Fe2Mo3O8 (P63mc), on the r2SCAN+U structure; HISS; calculated minimum direct energy gap 3.01 eV; vs experiment: optical gap = 1.0 eV (taken as a direct gap, at room temperature, from a Tauc plot of absorption, on a single crystal)
B3 beryllium selenide; optB88-vdW; calculated E_g 2.8 eV; vs experiment: band gap = 4.3 eV (adamantine, 300 K)
Fe2As (P4/nmm); revPBE; spin moment per Fe atom 2.54 μB; vs experiment: ordered moment = 2.05 μB (for Fe, 290 K, Fe II site)
trigonal Pt2Al3 (P-3m1, trigonal); DFT (PBEsol); lattice parameter along the a axis 4.205 Å; lattice parameter c 5.181 Å; vs experiment: a = 4.207, c = 5.173 Å (Ni2Al3 type, powder XRD with LaB6 standard)
C15 ytterbium dialuminide; HSEsol; lattice parameter along the a axis 7.901 Å; vs experiment: a = 7.884 Å (powder XRD)
α-titanium; r2SCAN+D3; longitudinal velocity of sound 6.43 km s⁻¹; transverse speed of sound 3.41 km s⁻¹; characteristic Debye temperature Θ 441 K; vs experiment: longitudinal speed of sound = 6.16 km/s, transverse speed of sound = 3.125 km/s (polycrystal, 295 K), Debye temperature = 420 K (α, calorimetric)
senarmontite (antimony(III) oxide); HSE06+D3; V/N 17 Å3/atom; vs experiment: volume = 17.34 Å³/atom (diffraction)
sphalerite zinc selenide; OFR2; c33 89.9 GPa; c44 39.9 GPa; c66 39.9 GPa; vs experiment: C44 = 44.1 GPa (298 K)
rock-salt rubidium bromide; r2SCAN+D3 (remark: without LO-TO splitting); ω_max(Γ) 94 cm-1; vs experiment: RbBr (Fm-3m): highest zone-centre phonon = 88 cm⁻¹ (film, far-infrared transmission)
tetragonal yttrium orthovanadate (I4_1/amd, tetragonal); r2SCAN+D4; lattice parameter along the a axis 7.109 Å; lattice parameter c 6.276 Å; vs experiment: a = 7.105, c = 6.29 Å (wakefieldite)
C54 titanium disilicide; rev-vdW-DF2; bulk elastic modulus 143 GPa; vs experiment: bulk modulus = 148.9 GPa (single crystal, Hill average of Nakamura's measured elastic constants)
monoclinic NaAsS2 (P2_1/c, monoclinic); DFT-LDA; V/N 21 Å3/atom; vs experiment: volume = 23.00 Å³/atom (diffraction)
Li2BeF4 (R-3); revPBE; lattice parameter along the a axis 13.718 Å; lattice parameter c 9.159 Å; vs experiment: a = 13.281, c = 8.888 Å (X-ray diffraction)
beta-gallium(III) oxide (C2/m, monoclinic); PET-OMATPES (a learned potential that was trained on r2SCAN), at its own relaxed structure and not DFT's; V/N 11 Å3/atom; vs experiment: volume = 10.44 Å³/atom (273 K, diffraction)
monoclinic Ba6SbB3S12 (P2_1/c, monoclinic), on the r2SCAN+rVV10 structure; LC-ωPBE; calculated E_g 8.1 eV
orthorhombic aluminum tungstate; vdW-DF3-opt2; formation energy from the elements -2.5 eV/atom
monoclinic K2EuGeSe5 (P2_1/c, monoclinic); B3LYP; magnetic moment per atom 0.8 μB/atom
Heusler Co2FeGe (Fm-3m, cubic); r2SCAN0; magnetic moment per atom 1.5 μB/atom; vs experiment: saturation moment per atom = 1.48 μB (Heusler)
Cu12Sb4S13 tetrahedrite; r2SCAN+D4; lattice parameter along the a axis 10.250 Å; vs experiment: a = 10.327 Å (tetrahedrite)
pyrochlore Y2Ti2O7 (Fd-3m); BLYP; V/N 12 Å3/atom; vs experiment: volume = 11.70 Å³/atom (293 K, diffraction)
Na2Ta4O11 (R-3c); rev-vdW-DF2; calculated E_g 3.5 eV; vs experiment: band gap = 4.3 eV (powder)
rock-salt MnO (Fm-3m); DFT-LDA; V/N 10 Å3/atom; vs experiment: volume = 10.97 Å³/atom (diffraction)
zircon dysprosium vanadate; SCAN; formation energy from the elements -3.3 eV/atom
2-manganese tetraphosphide; BEEF-vdW; V/N 15 Å3/atom; vs experiment: volume = 14.61 Å³/atom (diffraction)
tolbachite (copper(II) chloride); DFT-LDA; lattice parameter along the a axis 6.643 Å; lattice parameter b 3.224 Å; lattice parameter c 6.447 Å; β angle 123.31 degrees; vs experiment: a = 6.799, b = 3.294, c = 6.772 Å (monoclinic layered, 2.55 K, neutron powder diffraction, on the paper's own axes)
strontianite (strontium carbonate) (Pnma, orthorhombic); vdW-DF-cx, Reuss's bound, as under hydrostatic pressure; bulk elastic modulus 59 GPa; vs experiment: bulk modulus = 58 GPa (strontianite, isothermal, pressure derivative assumed 4, DAC compression)
ferroelectric lithium niobate (R3c, rhombohedral); HSE06 hybrid DFT; formation energy from the elements -2.7 eV/atom; vs experiment: formation enthalpy = -1342 kJ/mol (rhombohedral, powder, 298 K, oxide melt solution calorimetry with thermochemical cycle)
rock-salt hafnium carbide (Fm-3m, cubic); rev-vdW-DF2; G (polycrystalline average) 187 GPa; E_iso 449 GPa; ν_iso 0.198; c11 534 GPa; c12 105 GPa; c13 105 GPa; vs experiment: shear modulus = 193 GPa (B1 NaCl), Young's modulus = 424 GPa (rock salt), Poisson's ratio = 0.18 (cubic), C11 = 500 GPa (B1 NaCl, 298 K), C12 = 114 GPa (B1 NaCl, 298 K)
hexagonal lanthana; B3LYP; V/N 17 Å3/atom; vs experiment: La2O3 (Ia-3): volume = 18.62 Å³/atom (diffraction)
tetragonal CeRu2Si2 (I4/mmm, tetragonal); B3LYP; V/N 18 Å3/atom; vs experiment: volume = 17.15 Å³/atom (diffraction)
Rh2O3 (R-3c); BLYP; V/N 11 Å3/atom
monoclinic K3SmAs2S8 (C2/c, monoclinic); r2SCAN meta-GGA (remark: 4f levels left out); calculated minimum direct energy gap 2.23 eV; vs experiment: band gap = 2.2 eV (UV/vis/NIR spectroscopy)